Calculated properties

According to GLLB-SC, tetragonal Sr2HfSnO6 in I4/m has a calculated VBM–CBM gap of 7.18 eV.

At the PBE+rVV10L level, trigonal WSeTe in P-3m1 shows a calculated VBM–CBM gap of 0.68 eV.

At the HSE06@PBE level, monoclinic ordered GeS0.25Se0.75 in Pm shows a calculated VBM–CBM gap of 1.32 eV. Experiment gives GeS0.25Se0.75 (alloy, Pnma) a band gap of 1.27 eV (nanostructure, diffuse reflectance).

At the vdW-DF level, orthorhombic YScIn2N4 in Fmmm (+1.5% uniaxial strain along [010]) shows a calculated VBM–CBM gap of 0.90 eV.